Compound	Space group	Case	experiment	Functional	Remark	Magnetic moment [μ_B/atom]
orthorhombic Co1 Mn1 Si1	Pnma, orthorhombic	-	-	PBE	-	1.11
S4 Se2 V1 W2	-	isolated sheet	-	RPBE	-	0.03
tetragonal Au2 Ge2 Nd1	I4/mmm, tetragonal	-	-	PBEsol	-	0.69
rhombohedral B2 O7 Sr1 Ti2	R32, rhombohedral	lattice fixed to that of SrAl₂B₂O₇	-	r²SCAN	-	0.17
tetragonal Ni1 Pd2 Zn1	P4/mmm, tetragonal	lattice fixed to that of NiCu₂Zn	-	r²SCAN	-	0.22
rhombohedral cesium manganese chloride (CsMnCl₃)	R3̄m, rhombohedral	-	-	LDA	not the ground state	1.00
hexagonal close-packed nickel	-	-	Ni (fcc, Fm-3m): saturation moment per atom = 0.6 μB	PBE	doubtful	0.61
Ir3O4	Fd-3m	-	-	r²SCAN	-	0.00
rhombohedral Ag3 Co3 Sn2	R3̄m, rhombohedral	-	-	r²SCAN	-	0.55
CoNi2Cu	P2/m	-2.4% biaxial strain in the (010) plane	-	PBE	-	0.66
CrFeCoNi	Pmm2	-	Fe0.25Co0.25Ni0.25Cr0.25 (alloy, Fm-3m): saturation moment per atom = 0.24 μB (5 K, SQUID magnetometry)	vdW-DF-cx	-	0.59
monoclinic Ag1 Mn1 O6 Si2	C2/c, monoclinic	-	-	r²SCAN	-	0.40
orthorhombic Fe4 Mn3 O12 Sr1	Immm, orthorhombic	-	-	PBE+U	-	0.18
tetragonal Se5 Ta1 V1	I4mm, tetragonal	at 6 GPa	-	TPSS	-	0.00
hexagonal Y166 (YMn₆Sn₆)	P6/mmm, hexagonal	uniaxial strain ε = +2.4% along [0001]	-	WC	-	1.03
cubic Fe3 Ni1	Fm3̄m, cubic	at 9 GPa	-	PBEsol	-	2.07
triclinic Ge1 Mn3 O8 Sn3	P1, triclinic	-	-	PBE+U	-	0.00
hexagonal Al5 Co3 Ni2	P6̄m2, hexagonal	lattice fixed to that of Ru₂Co₃Al₅	-	PBE	-	0.56
monoclinic F7 Mn2 O5 V2	C2, monoclinic	-	-	PBE+U	-	0.44
tetragonal Cl1 Cr2 P1	P4mm, tetragonal	-	-	PBE	-	0.00
monoclinic Ba1 Co3 O6 Sr2	C2, monoclinic	-	-	LDA	-	0.74
K2OsCl4Br2	Imm2	-	-	HSE06	-	0.22
orthorhombic Co1 Ru3	Pmm2, orthorhombic	lattice fixed to that of Ru₃Rh	-	r²SCAN	-	0.32
orthorhombic Co3 Ge1 Si2	Cmmm, orthorhombic	under biaxial strain of -1% in the (010) plane	-	vdW-DF	-	0.24